Calculated properties

[M05-2X] ordered Si0.5Sn0.5 (space group I-4, tetragonal), +1.6% biaxial strain in the (001) plane, other dimensions held: theoretical smallest direct gap = 2.983 eV
[DFT-HSE06] PbHfO3 (space group I4/m, tetragonal), at 5 GPa: theoretical smallest direct gap = 3.072 eV; vs experiment: PbHfO3 (perovskite, Pbam) at ambient pressure: band gap 3.4 eV (optical measurement)
[DFT (LDA)] Pb3CdSSe3 (space group Imm2), +1% uniaxial strain along [100]: theoretical smallest direct gap = 0.983 eV
[vdW-DF3-opt1] Y4Hf3Si3O18 (space group Cm, monoclinic): theoretical smallest direct gap = 4.018 eV
[r2SCAN+D3(BJ)] C14H12F4Br2N2 (space group P21/c) (remark: doubtful: the cell isn't fully relaxed): theoretical smallest direct gap = 3.749 eV
[DFT (LDA)] SiO2 (space group P6322, hexagonal), -2.4% uniaxial strain along [11-20], other dimensions held: theoretical smallest direct gap = 5.476 eV; vs experiment: unstrained SiO2 (P42/mnm): optical gap 8.75 eV (single crystal, 290 K, optical absorption threshold)
[DFT-HSE06] Cd7S5SeTe (space group R3m): theoretical smallest direct gap = 0.728 eV
[DFT-r2SCAN] NaGaSb (space group C2/m, monoclinic), on the lattice of NaGaAs: theoretical smallest direct gap = 0.719 eV
[DFT-PBEsol] Ca2Si3O8 (space group C2/m, monoclinic), +1% biaxial strain in the (001) plane: theoretical smallest direct gap = 4.695 eV
[DFT-HSE06] PbZnSTe (space group I-4m2, tetragonal): theoretical smallest direct gap = 1.301 eV, hole mass (harmonic mean over directions) = 0.287 m_e
[HISS] ScTlS2 (space group R-3m, rhombohedral): theoretical smallest direct gap = 3.082 eV, hole mass (harmonic mean over directions) = 0.317 m_e
[DFT-HSE06] OsAsSe (space group P21/c): theoretical smallest direct gap = 2.021 eV, hole mass (harmonic mean over directions) = 1.112 m_e
[DFT-PBEsol] Pb4GaTaO8 (space group Cmmm, orthorhombic): theoretical smallest direct gap = 1.706 eV
[HSE06+D3] NO2 (space group P-1), at 4.5 GPa: theoretical smallest direct gap = 3.922 eV, shear modulus (Hill average) = 11.12 GPa, Young's modulus (Hill average) = 30.14 GPa, Poisson's ratio (Hill average) = 0.355
[r2SCAN+D3(BJ)] C8H10ClN3O (space group P-1, triclinic), at 1 GPa: theoretical smallest direct gap = 2.976 eV
[DFT (LDA)] K2PdHg2Cl8 (space group C2/m, monoclinic), +3% biaxial strain in the (100) plane, other dimensions held (remark: doubtful: it relaxed to a cell whose proportions differ from the given one's by over 8%): theoretical smallest direct gap = 1.516 eV
[DFT-PBEsol] Y3Ga2Al2N7 (space group R3m, rhombohedral): theoretical smallest direct gap = 0.837 eV
[HSE03] Cs2CuIrI6 (space group Fm-3m): theoretical smallest direct gap = 0.598 eV
[HSE03] HfOBr2 (space group R3m, rhombohedral), at 0.5 GPa: theoretical smallest direct gap = 3.231 eV
[DFT-HSE06] C10H8Br2F2N2Pd (space group P-1, triclinic), at 1 GPa: theoretical smallest direct gap = 3.615 eV
[DFT-HSE06] TlCu2InCl6 (space group R-3, rhombohedral): theoretical smallest direct gap = 2.915 eV
[DFT-HSE06] CsBe2I5 (space group C2, monoclinic): theoretical smallest direct gap = 5.100 eV, hole mass (harmonic mean over directions) = 1.002 m_e, shear modulus (Hill average) = 5.15 GPa, Young's modulus (Hill average) = 12.70 GPa, Poisson's ratio (Hill average) = 0.234, longitudinal speed of sound in a polycrystal = 1.909 km/s
[r2SCAN0] LiC2O2 (space group C2/m, monoclinic): theoretical smallest direct gap = 5.090 eV
[PBEsol0] Be8CoIrAl2 (space group P-4m2, tetragonal), +1% uniaxial strain along [100], other dimensions held (remark: doubtful: the k-points may have missed a band edge, or a crossing of bands): theoretical smallest direct gap = 1.595 eV
[DFT-HSE06] AgAlS2 (space group R-3m, rhombohedral): theoretical smallest direct gap = 3.203 eV, hole mass (harmonic mean over directions) = 0.624 m_e; vs experiment: AgAlS2 (chalcopyrite, I-42d): band gap 3.13 eV
[HSE06+D3(BJ)] C5H10N2O6 (space group P21), at 8 GPa: theoretical smallest direct gap = 6.441 eV
[GW (G0W0@r2SCAN)] V2MoO8 (space group Cmm2, orthorhombic): theoretical smallest direct gap = 2.500 eV
[DFT-HSE06] CuAl2S3I (space group Cm, monoclinic): theoretical smallest direct gap = 2.801 eV, hole mass (harmonic mean over directions) = 1.006 m_e
[DFT-HSE06] In6WO12 (space group R-3, rhombohedral), +1.6% biaxial strain in the (10-10) plane: theoretical smallest direct gap = 3.653 eV, energy relative to the unstrained cell = 4.643 meV/atom, mean in-plane stress, positive in tension = 3.923 GPa
[DFT-HSE06] SrZrO3 (space group R-3, rhombohedral): theoretical smallest direct gap = 6.431 eV, shear modulus (Hill average) = 53.41 GPa, Young's modulus (Hill average) = 140.3 GPa, elastic constant C11 = 240.5 GPa, elastic constant C12 = 122.5 GPa, elastic constant C13 = 70.54 GPa; vs experiment: SrZrO3 (perovskite, Pnma): Young's modulus 170 GPa
[DFT-r2SCAN] Mg2TiSiN4 (space group Pmn21, orthorhombic): theoretical smallest direct gap = 3.346 eV
[GW (G0W0@r2SCAN)] Pb2SnHf3O9 (space group Cmmm, orthorhombic): theoretical smallest direct gap = 2.891 eV, median energy of the optical transitions = 6.691 eV